DFT results

Cu2AlInF8 [Immm] | PBE (remark: doubtful) | D(E) averaged from about 0.4 eV below to about 0.4 eV above E_F 0.207 states/eV per atom | spin polarisation of the electronic states near the Fermi level -26.78 %
ScSbSeTe2 [No. 160], two-dimensional structure, 1-layer slab | optB88-vdW | calculated lowest direct band-gap energy E_dir 1.066 eV
antifluorite dilithium selenide [No. 225], (110) surface plane, film 17.0 angstroms in thickness | PBE+D3(BJ) | electron affinity 2.16 eV
ordered W0.5Mo0.5S1.75Se0.25 [No. 156], Br_Se center, sublattice concentration 1/4 | PBE+D3(BJ) (remark: doubtful) | calculated largest energy gap near the Fermi level 0.342 eV
Zr3NbN4 [Cmmm], S substituting for N (next to 1 Nb and 5 Zr), 1 in 16 | r²SCAN | substitutional energy 2.30 eV
ordered In0.25Ga0.25Al0.5Sb [No. 1], Zn_Al center (site 2 of 2), sublattice concentration 1/8 | PBE (remark: doubtful) | substitutional energy 0.38 eV
ordered Ga0.5Al0.5P [No. 156], (11-20) surface plane, film 11.5 angstroms in thickness | HSE06@PBE | IP 6.01 eV
nickel hexathiohypodiphosphate [No. 12] | PBE+D3(BJ) (remark: not the ground state) | E_f -0.34 eV atom⁻¹
TaWN2 [Imm2], (100) surface, 7.3 Å film | r²SCAN | work function φ 4.70 eV
manganese bismuthide [No. 194] | MACE-MPA-0 (machine-learned potential) | E_f 0.15 eV atom⁻¹; vs measured: formation enthalpy = -19.7 kJ/mol
elemental silicon-III, V_Si (q = 0) center, relative to the pure elements, supercell of 32 atoms | r²SCAN (remark: doubtful: it includes the strain energy of another functional's geometry) | formation enthalpy 2.40 eV; vs measured: Si (Fd-3m): vacancy formation energy = 3.95 eV (single crystal, from unified metal diffusion and crystal growth defect data)
WIrO4 [P-421m], (100) surface, 4.6 Å film | LDA | work function φ 5.65 eV
K4ZnAs2 [R-3m], (11-20) surface, 5.7 Å film | r²SCAN | IP 2.08 eV
InSe [R3m], sheet, 3 layers | LDA | IP 5.59 eV
MoSi2-type Au2Al [No. 139], (001) surface plane, film 13.1 angstroms in thickness | PBE | D(E) averaged from about 0.2 eV below to about 0.2 eV above E_F 0.274 states/eV per atom
TiMo [Cmme], (010) surface, 9.1 Å film | LDA | surface energy 2.50 J/m²
In2NP [P3m1], (11-20) surface, 5.7 Å film | PBEsol | mean nearest-neighbour distance 2.206 Å | z_max − z_min of the slab's atomic positions 4.668 Å | shortest interatomic distance d_min 2.061 Å
ordered GaSe0.5S0.5, two-dimensional structure | r²SCAN (remark: doubtful) | electron affinity 3.74 eV
Cr2In [No. 139] | LDA (remark: doubtful: it includes the strain energy of another functional's geometry) | E_f 0.25 eV atom⁻¹
β-trigermanium tetranitride, (0001) surface plane, film 7.8 angstroms in thickness | PBE | surface energy 1.94 J/m²
WTa [No. 65], (010) surface plane, film 13.7 angstroms in thickness | PET-MAD-S 1.6 (machine-learned potential) | surface energy 2.91 J/m²
Sc2AlN3 [No. 15] | PET-OMat-S (machine-learned potential) | atomic volume 10.6 Å³/atom
TiMo3S8 [No. 187] | rev-vdW-DF2 | E_f -1.10 eV atom⁻¹
Zn6P3BrCl2 [No. 157] | PET-OMat-S+D3(BJ) (machine-learned potential) (remark: doubtful: the cell is unstable against strain in DFT) | compression modulus 37 GPa
VPd3Ni2Ge3 [Amm2] | PBEsol | atomic volume 13.8 Å³/atom
FeB-type LaSi [Pnma], (010) surface, 5.9 Å film | PBEsol | D(E) averaged from about 0.2 eV below to about 0.2 eV above E_F 1.068 states/eV per atom
Li4PCl [R-3m], (11-20) surface, 4.2 Å film | MACE-MPA-0+D3(BJ) (machine-learned potential) | surface energy 0.67 J/m²
PbGeSSe [No. 31], (100) surface plane, film 10.2 angstroms in thickness | HSE06 | IP 4.62 eV
MnP-type nickel monosilicide, Sn_Si center, sublattice concentration 1/16 | r²SCAN+rVV10 | substitutional energy 1.30 eV
Sc4C3N [No. 221], V_C (q = 0) center, 32-atom host supercell | PBEsol | D(E) averaged from about 0.4 eV below to about 0.4 eV above E_F 0.530 states/eV per atom
NaCl-type strontium monosulfide, (110) surface plane, film 16.9 angstroms in thickness | SCAN | electron affinity 1.80 eV
FeRh, (110) film, about 11 Å thick, with Zr for the outermost Fe | PBE | work function φ 3.91 eV